{"formula": "YPSe4", "sg": "P-1", "case": "at 1.5 GPa", "xc": "r²SCAN+D3(BJ)", "atomic volume [Å³ per atom]": 25.3}
{"formula": "BaAuZn2", "sg": "R-3m", "xc": "PET-OMAD-S (machine-learned potential)", "arithmetic mean of the Voigt and Reuss shear moduli [GPa]": 14.48, "isotropic Young's modulus in the Voigt–Reuss–Hill (VRH) scheme [GPa]": 39.62, "elastic stiffness coefficient c11 [GPa]": 101.3, "elastic stiffness coefficient c12 [GPa]": 57.79, "elastic stiffness coefficient c13 [GPa]": 22.63, "elastic stiffness coefficient c33 [GPa]": 65.83}
{"formula": "PtSeSO8", "sg": "Cm", "xc": "optB88-vdW", "remark": "doubtful: it includes the strain energy of another functional's geometry", "formation enthalpy [eV/atom]": -0.78}
{"formula": "CsAcO2", "sg": "P63/mmc", "xc": "LDA", "remark": "without LO-TO splitting", "top zone-centre optical mode [cm⁻¹]": 400}
{"formula": "rock-salt BaTe", "sg": "Fm-3m", "xc": "PBEsol", "arithmetic mean of the Voigt and Reuss shear moduli [GPa]": 17.85, "isotropic Young's modulus in the Voigt–Reuss–Hill (VRH) scheme [GPa]": 45.18, "elastic stiffness coefficient c11 [GPa]": 78.44, "elastic stiffness coefficient c12 [GPa]": 8.98, "elastic stiffness coefficient c44 [GPa]": 11.04, "maximum zone-centre vibrational frequency of the computational cell [cm⁻¹]": 103.2}
{"formula": "Ca2Rh3Cu", "sg": "R-3m", "xc": "r2SCAN", "remark": "without LO-TO splitting", "top zone-centre optical mode [cm⁻¹]": 256}
{"formula": "Cu2Si2S3O3", "sg": "Pmm2", "xc": "rVV10", "remark": "doubtful: the cell and its end members may not have kept one structure", "energy of mixing ΔE_mix (reference states: CuSiO3 and CuSiS3, both in space group Pmma) [meV per atom]": 107.9}
{"formula": "Ti5Mo", "sg": "P4/mmm", "xc": "vdW-DF2", "atomic volume [Å³ per atom]": 17.6}
{"formula": "quicklime", "sg": "P42/mnm", "xc": "HSE06", "atomic volume [Å³ per atom]": 18.4, "measured": "CaO (Fm-3m): volume 13.91 Å³/atom (diffraction)"}
{"formula": "IrPdCuAl", "sg": "F-43m", "case": "uniaxial strain ∥ [110]: +1%", "xc": "r2SCAN", "softest optical mode frequency at q = 0 (negative if unstable) [cm⁻¹]": 152.3}
{"formula": "Ba4CaSe5", "sg": "I4/mmm", "xc": "PET-OMat-S+D3(BJ) (machine-learned potential)", "incompressibility [GPa]": 40}
{"formula": "Cs2CaCd2Se4", "sg": "C2/m", "case": "(010) biaxial strain, ε = -3%", "xc": "PBEsol", "strain energy [meV per atom]": 8.512, "average of the two in-plane principal stresses (tension taken as positive) [GPa]": -1.503}
{"formula": "CaMo2O5", "sg": "P21/m", "case": "(100) biaxial strain, ε = +1.5%", "xc": "TM", "density of states N(E) averaged over approximately E_F ± 0.4 eV [states/eV per atom]": 0.432}
{"formula": "KCl2F", "sg": "P4/mmm", "xc": "r2SCAN", "electron band mass [m_e]": 0.56}
{"formula": "rhombohedral barium bismuthate", "sg": "R-3", "case": "[1-100]–[0001] shear strain: +1.12%", "xc": "r2SCAN", "remark": "doubtful: the cells may differ in a second way, such as a distortion that only some of them made, so their differences needn't come from the stated change", "average nearest-neighbor distance [Å]": 2.258, "shortest center-to-vertex distance in the Bi coordination polyhedron [Å]": 2.121, "first-shell Bi bond distance (max.) [Å]": 2.305}
{"formula": "Al2NP", "sg": "P-4m2", "xc": "LDA", "remark": "without LO-TO splitting", "top zone-centre optical mode [cm⁻¹]": 633}